DFT results

Task: estimate the HSE06@PBE result for a GeSi₂(001) slab [C2/c, no. 15] (slab thickness 12.9 Å, H-passivated).
Answer: ionization potential (IP) 4.78 eV

Q: What does PET-OMAD-S (machine-learned potential) give for Sn2Ge3SeTe4 [Cm]?
A: The isotropic shear modulus μ (Hill approximation) is 21.85 GPa, the E_Hill is 54.83 GPa, the Poisson's ratio (Hill) is 0.255, the isotropic aggregate VP is 3.245 km/s, the transverse acoustic velocity vT in polycrystalline form is 1.861 km/s and the Debye temperature ΘD from the average sound velocity is 203.9 K.

Q: What does PBEsol give for Cd substituting for Sc (site 2 of 3) in ScYN2 [P3m1] (1 in 9) (remark: doubtful)?
A: The total magnetization of the cell is 0.261 μB and the largest on-site spin moment is 0.009 μB.

In the lab, GaN (F-43m) shows a band gap of 3.3 eV (zincblende, low temperature).
Task: estimate the PBE0@PBE result for zinc-blende GaN [F-43m].
Answer: calculated minimum direct band gap 3.678 eV

Q: What does MACE-MPA-0 (machine-learned potential) give for YInSi₂O₇ [C2, no. 5]?
A: The isotropic shear modulus μ (Hill approximation) is 58.54 GPa, the E_Hill is 153.6 GPa, the ω_max(Γ) of the simulation cell is 1027 cm^-1, the E_mix (ref. Y₂Si₂O₇ and In₂Si₂O₇, both C2/m) is 8.688 meV atom⁻¹, the Poisson's ratio (Hill) is 0.312 and the isotropic aggregate VP is 7.019 km/s.

Experiment gives Ta2O5 (Amm2) a band gap of 4.0 eV (powder, diffuse reflectance).
Q: What does PBE0@PBE give for tantalum(V) oxide [Cmmm, no. 65]?
A: The calculated minimum direct band gap is 5.149 eV.

Task: estimate the PET-MAD-S 1.6 (machine-learned potential) result for TaVNb₄N₆ [P6̄2m, no. 189].
Answer: bulk modulus 269 GPa

Q: What does r²SCAN give for a Pb₅Se₄Te(100) slab [C2/m, no. 12] (d_slab = 12.6 Å)?
A: The CBM depth below vacuum is 3.84 eV.

Measurements on Rh2S3 (Pbcn) find a volume of 15.54 Å³/atom (diffraction).
Task: estimate the PBE result for rhodium sesquisulfide [R3̄c, no. 167].
Answer: mean atomic volume 16.5 Å³ per atom

Task: estimate the HSE06@PBE result for a (100) film of ZrO2 (about 10 Å thick, with S for the outermost O).
Answer: ionization potential (IP) 7.18 eV

Task: estimate the PBEsol+D3(BJ) result for the (110) surface of GeSiO4 [I41md] (6.5 Å film).
Answer: ionization potential (IP) 8.37 eV

Task: estimate the EAM (force field) result for a PdAg₂(100) slab [C2/m, no. 12] (d_slab = 8.5 Å).
Answer: surface energy γ 1.39 J/m²

Task: estimate the PBE result for an InAlAsBi(112̄0) slab [R3m, no. 160] (d_slab = 11.2 Å).
Answer: calculated minimum direct band gap 0.381 eV

Q: What does r²SCAN give for substitutional Bi on the Ge site (site 2 of 2) in HfZrGe₂O₈ [I4̄, no. 82] (1-in-4 replacement) (remark: doubtful: it includes the strain energy of another functional's geometry)?
A: The energy of substitution is 4.03 eV.

Q: What does PBEsol give for a PdAuSn₈(010) slab [C222, no. 21] (d_slab = 5.8 Å)?
A: The mean distance to the closest neighbouring atom is 2.751 angstrom, the film thickness (nucleus to nucleus) is 2.752 angstrom and the shortest interatomic contact is 2.741 angstrom.

Task: estimate the PET-MAD-S 1.6 (machine-learned potential) result for K₈Sb₅P [Cm, no. 8].
Answer: bulk modulus 16 GPa